Simulation summary

With GGA-PBEsol, we obtain for CrTl2F6 in P-3m1 a DOS near E_F (about ±0.2 eV) of 0.774 states/eV per atom, a spin polarisation in the vicinity of the Fermi level of 100 %, an isotropic shear modulus μ (Hill approximation) of 8.39 GPa, a VRH Young's modulus of 22.94 GPa, an elastic stiffness c11 of 49.96 GPa and an elastic stiffness c12 of 29.11 GPa.
With PBEsol+SOC, we obtain for AlNiPdRh in F-43m a DOS near E_F (about ±0.2 eV) of 1.207 states/eV per atom, a largest local magnetic moment (spin contribution) of 0.514 μ_B and a maximum absolute site-resolved orbital moment m_orb of 0.076 μ_B.
With PET-OMat-S (machine-learned potential), we obtain for a tungsten-on-arsenic substitution in TaAs in I41md (1 in 18) an energy of substitution of 4.14 eV.
With HISS, we obtain for RaAs2O6(10-11) surface in P-31m (10.4 Å film) a calculated E_g^dir of 5.794 eV.
Calculations on the (100) surface of MoCoP in Pnma (8.6 Å film) with GGA-PBEsol yield a DOS near E_F (about ±0.2 eV) of 0.935 states/eV per atom.
With r²SCAN, we obtain for RhNiCuZn in F-43m a DOS near E_F (about ±0.4 eV) of 1.203 states/eV per atom.
Calculations on a cadmium-on-zirconium substitution in polar orthorhombic ZrO2 (12.5% Cd) with r²SCAN yield a total spin moment m_s of the cell of 2 μ_B and a largest local magnetic moment (spin contribution) of 0.453 μ_B.
Calculations on ordered Ta0.25Nb0.75NiSi in Pm with r²SCAN yield an average nearest-neighbor distance around Nb (CN = 11) of 2.748 angstrom and an average nearest-neighbor distance around Ta (CN = 11) of 2.742 angstrom.
With r²SCAN, we obtain for a neutral Sr vacancy in SrCaSi in F-43m (24-atom cell) a total spin moment m_s of the cell of 2 μ_B and a largest local magnetic moment (spin contribution) of 0.111 μ_B.
With PET-OMat-S (machine-learned potential), we obtain for an antimony-on-gold substitution in L12 Cu3Au (1 in 8) an energy of substitution of 0.60 eV.
With r2SCAN+SOC, we obtain for GaAu5Ba2 in I4mm (remark: doubtful: it includes the strain energy of another functional's geometry) an E_form of -0.61 eV/atom.
Calculations on HfBaAs2 in P63/mmc with r²SCAN yield a calculated band gap E_g of 0.00 eV.
With r²SCAN, we obtain for a zirconium-on-tantalum substitution in AlCo2Ta in Fm-3m (1 in 8) a DOS near E_F (about ±0.4 eV) of 0.245 states/eV per atom, a spin polarisation in the vicinity of the Fermi level of 95.13 %, a total spin moment m_s of the cell of 15 μ_B and a largest local magnetic moment (spin contribution) of 1.135 μ_B.
Calculations on a neutral vacancy on the cobalt sublattice in CoCNO2H5Cl2 in C2/c (48-atom cell) with DFT-LDA (remark: doubtful: the moment doesn't fit the electron count, so bands are partly filled on this k-mesh) yield a calculated widest band gap in the vicinity of the Fermi level of 0.990 eV and a calculated occupied-unoccupied gap of 0.000 eV.
Calculations on the (11-20) surface of Y2NiAs2 in P63/mmc (6.1 Å film) with HSE yield a calculated band gap E_g of 0.52 eV.
With r²SCAN, we obtain for W2ReS4Se2 in Cm (remark: doubtful: it includes the strain energy of another functional's geometry) an E_form of -0.63 eV/atom.
With r²SCAN, we obtain for ScRbO2(110) surface in I-42d (8.4 Å film) an electron affinity of 1.23 eV.
With BLYP, we obtain for an indium-on-aluminum substitution in AlTa5Si2 in Fmmm (1 in 4) a DOS near E_F (about ±0.4 eV) of 0.314 states/eV per atom.
Calculations on Mo substituting for Cr in SrMnCr2O8 in P-3 (1 in 6) with AM05 (remark: not the ground state) yield a total spin moment m_s of the cell of 15 μ_B and a largest local magnetic moment (spin contribution) of 4.147 μ_B.
Calculations on AlRu3Sc2(100) surface in Cmmm (10.8 Å film) with GGA-PBEsol yield a γ_surf of 2.22 J/m².
With GGA-PBEsol, we obtain for a zinc-on-magnesium substitution (site 2 of 3) in ordered BaMg2In0.5Ga1.5 in P-4m2 (1 in 16) an energy of substitution of 0.05 eV.
Calculations on Sc2Mn3Zn4 in Fmmm with DFT-LDA yield a DOS near E_F (about ±0.4 eV) of 0.747 states/eV per atom.
Calculations on Na substituting for Pt (site 3 of 3) in Pt3Al in P4/mbm (8.33% Na) with GGA-PBEsol yield a DOS near E_F (about ±0.4 eV) of 0.459 states/eV per atom.
Experiment gives undoped Ag2GeS3 (Cmc21) a band gap of 1.98 eV (optical absorption edge). Calculations on a rhenium-on-germanium substitution in Ag2GeS3 in Cmc21 (25% Re) with HSE yield a calculated widest band gap in the vicinity of the Fermi level of 1.008 eV, a calculated occupied-unoccupied gap of 1.008 eV, a total spin moment m_s of the cell of 1 μ_B and a largest local magnetic moment (spin contribution) of 0.532 μ_B.